Computed values

Mg4Zr2SnSiN8 [P1, triclinic] by SevenNet-0+D3(BJ) (machine-learned potential) => lowest optical phonon at the zone centre (negative if imaginary) 119.1 cm⁻¹
Cu2BiSbS4 [P21/m], +2.4% uniaxial strain along [010] by PBE => mean electron effective mass 0.41 electron masses
ordered Ta0.5Nb0.5Co3 [P-6m2, hexagonal] by PW91 => volume 12.0 Å³ per atom
NaLiSc2Te4 [P4/mmm, tetragonal] by AM05 (remark: without LO-TO splitting) => highest zone-center phonon frequency 255 cm⁻¹
HfWO5 [I4mm, tetragonal] by r²SCAN => mean electron effective mass 0.48 electron masses
NbV4Si3 [I4/mcm, tetragonal], +3.6% biaxial strain parallel to (001) by PET-OMAD-S (machine-learned potential) => energy relative to the unstrained cell 41.46 meV/atom, mean in-plane stress, positive in tension 12.98 GPa
Ba2ZrTiO6 [Fm-3m, cubic] by r²SCAN => computed band gap 2.81 eV [lab value: Ba2ZrTiO6 (alloy, Pm-3m): band gap 3.3 eV (diffuse reflectance)]
zinc-blende InP [F-43m], -3% uniaxial strain along [110], other dimensions held by Vashishta (force field) => energy relative to the unstrained cell 8.655 meV/atom, uniaxial stress, positive in tension -3.729 GPa
ZrTe2 [P-3m1, trigonal], -0.5% biaxial strain parallel to (0001) by LDA => density of states within about 0.2 eV of the Fermi level 0.353 states/eV per atom, mean Fermi velocity 5.523 10⁵ m/s, energy relative to the unstrained cell 0.433 meV/atom, mean in-plane stress, positive in tension -0.475 GPa
ordered MgS0.5Se0.5 [R-3m, rhombohedral] by PET-MAD-S 1.6 (machine-learned potential) => volume 19.1 Å³ per atom
ordered Ga0.625Al0.375Se [P3m1, trigonal], +1% biaxial strain parallel to (0001) by PBE+D3(BJ) => volume 24.8 Å³ per atom
PdNi2 [Immm, orthorhombic], +1.5% [001] uniaxial strain by rSCAN => net magnetic moment 0.63 μB per atom
ScSi2TaO8 [I-4m2, tetragonal], -0.75% biaxial strain parallel to (110) by PBEsol (remark: without LO-TO splitting) => highest zone-center phonon frequency 1042 cm⁻¹
Li14MnCoO9 [P3] by PBE+U => formation energy -2.00 eV per atom
TaVN2 [P-6], +0.75% uniaxial strain along [0001] by PBE (remark: doubtful) => density of states within about 0.4 eV of the Fermi level 0.259 states/eV per atom
Rb4GaNbF12 [P-3m1, trigonal] by PBEsol => bulk modulus 14 GPa
CrNbCN [R3m] by PET-OMat-S (machine-learned potential) => shear modulus (Hill average) 70.58 GPa, Young's modulus (Hill average) 193.9 GPa, elastic constant C11 461.1 GPa, elastic constant C12 187.4 GPa, elastic constant C13 165.6 GPa, elastic constant C33 363.3 GPa
Fe2CoCu [P2/m] by LAK => density of states within about 0.2 eV of the Fermi level 0.633 states/eV per atom, mean Fermi velocity 3.889 10⁵ m/s, spin polarisation near the Fermi level -63.17 %, largest spin moment on one atom 2.950 μB
Mo3TlTe3 [P63/m], -0.5% biaxial strain in the (10-10) plane by SevenNet-l3i5 (machine-learned potential) => energy relative to the unstrained cell 0.354 meV/atom, mean in-plane stress, positive in tension -0.420 GPa
ordered Sn0.25Si0.75 [P3m1, trigonal] by GFN1-xTB (tight binding) => elastic constant C44 23.64 GPa
HgZnSSe [R3m, rhombohedral], +1% biaxial strain parallel to (0001) by PBEsol => strain normal to the (0001) plane -0.778 %
Cd3S2Se [P-3m1] by PBEsol => formation energy -0.53 eV per atom
Ni3Al5 [P4/mmm], +2% biaxial strain in the (001) plane, other dimensions held by PBEsol => mean distance to the nearest neighbour 2.559 Å, shortest distance from Al to its first shell of neighbours 2.504 Å, longest distance from Al to its first shell of neighbours 2.768 Å
InTaC2 [P63mc, hexagonal], cell parameters taken from InVC2 by PBEsol => computed band gap 0.30 eV